DFT results

1T-ZrSe<sub>2</sub>
functional: HSE06
calculated E<sub>g</sub> (direct): 1.86 eV
measured: smallest direct gap = 1.61 eV

half-Heusler YPdSb
functional: HSE06
calculated E<sub>g</sub> (direct): 1.32 eV
calculated fundamental gap including spin–orbit effects: 0.33 eV

lanthanum yttrium scandium oxide (La<sub>3</sub>YSc<sub>4</sub>O<sub>12</sub>) (#6)
functional: HSE06
calculated E<sub>g</sub> (direct): 5.96 eV
calculated fundamental gap including spin–orbit effects: 5.93 eV
crystal density: 5.60 g/cc
formation energy with respect to competing phases: 16 meV atom⁻¹

Ca1 Po1 (#225)
functional: HSE06
calculated E<sub>g</sub> (direct): 2.48 eV